1. BN (boron nitride) in Fmm2, +1% biaxial strain in the (010) plane, other dimensions held: LDA theoretical band-gap energy 3.24 eV [expt.: unstrained BN (hexagonal, P63/mmc): band gap = 5.96 eV]
2. Ta2Si (ditantalum silicide) in I4/mcm, at 4 GPa: r2SCAN theoretical band-gap energy 0.00 eV [expt.: Ta2Si (I4/mcm) at ambient pressure: band gap = 0 eV (metallic, no gap)]
3. stishovite (silicon dioxide), at 7.5 GPa: PBE theoretical band-gap energy 5.54 eV [expt.: SiO2 (P42/mnm) at ambient pressure: optical gap = 8.75 eV (single crystal, 290 K, optical absorption threshold)]
4. In2AlP2Sb in I-4m2: PBEsol0 theoretical band-gap energy 1.62 eV
5. GaBP2 in R3m, +3% biaxial strain in the (0001) plane: GW (G₀W₀@PBEsol) theoretical band-gap energy 1.35 eV
6. TiPbSe3 in P4mm: PBE theoretical band-gap energy 0.00 eV
7. SrGaSnH in P3m1, on the lattice of BaGaSnH: HSE06@PBE theoretical band-gap energy 0.81 eV
8. antifluorite Na2Se in Fm-3m, at 2 GPa: TASK theoretical band-gap energy 4.78 eV
9. InCu2Au in P-3m1: LDA theoretical band-gap energy 0.00 eV
10. cubic boron arsenide: PBE0 theoretical band-gap energy 2.57 eV [expt.: band gap = 1.82 eV (cubic (zinc blende), single crystal, 300 K, UV-visible absorption)]
11. D022 tantalum trialuminide in I4/mmm, -3.6% biaxial strain in the (110) plane, other dimensions held: PBE theoretical band-gap energy 0.00 eV [expt.: unstrained TaAl3 (I4/mmm): band gap = 0 eV (metallic, no gap)]
12. Mg3As2 (magnesium arsenide) in P-3m1, on the lattice of Mg3Sb2: PBE+SOC (remark: doubtful: the gap is so narrow that the bands may be crossed or inverted) theoretical band-gap energy 0.05 eV [expt.: unstrained Mg3As2 (cubic, Ia-3): band gap = 2.6 eV]
13. Mg2SrSb2 in P-3m1, on the lattice of CaMg2Sb2: PBEsol theoretical band-gap energy 0.63 eV
14. NaH (sodium hydride) in Fm-3m: r2SCAN theoretical band-gap energy 4.39 eV
15. CdTe (cadmium telluride): HSE06@PBE theoretical band-gap energy 1.43 eV [expt.: band gap = 1.5 eV (zinc blende)]
16. YGaN2 in P-4m2: PBE theoretical band-gap energy 0.39 eV